Calculated properties

rhombohedral intermetallic PtNi3Ga4 (R3, rhombohedral); PET-MAD-S 1.6 (machine-learned potential); V/N 13.0 A^3/atom
In4Ga2P3As3 (Cm), -1% biaxial strain in the (001) plane; DFT-PBEsol; V/N 24.5 A^3/atom
tetragonal manganese selenide (MnSe) (I-4m2, tetragonal); SevenNet-0 (machine-learned potential) (remark: doubtful); V/N 26.4 A^3/atom [experiment: MnSe (P63mc): volume 24.70 Å³/atom (diffraction)]
ilmenite NiTiO3 (R-3), +2.4% uniaxial strain along [1-100]; DFT-PBE; V/N 10.3 A^3/atom [experiment: unstrained NiTiO3 (R-3): volume 10.08 Å³/atom (diffraction)]
CaF2-type PtAl2, +1% isotropic strain within the (001) plane; DFT-PBEsol; V/N 17.2 A^3/atom [experiment: unstrained PtAl2 (Fm-3m): volume 17.20 Å³/atom (diffraction)]
MgZnSn2O6 (R3), +3.6% biaxial strain in the (0001) plane; rigid-ion Morse (force field); V/N 11.9 A^3/atom
hexagonal intermetallic VReIr6 (P-6m2, hexagonal); PET-OMat-S (machine-learned potential); V/N 14.3 A^3/atom
trigonal WSiC2 (P3m1, trigonal), under 8 GPa; PET-OMat-S (machine-learned potential); V/N 11.3 A^3/atom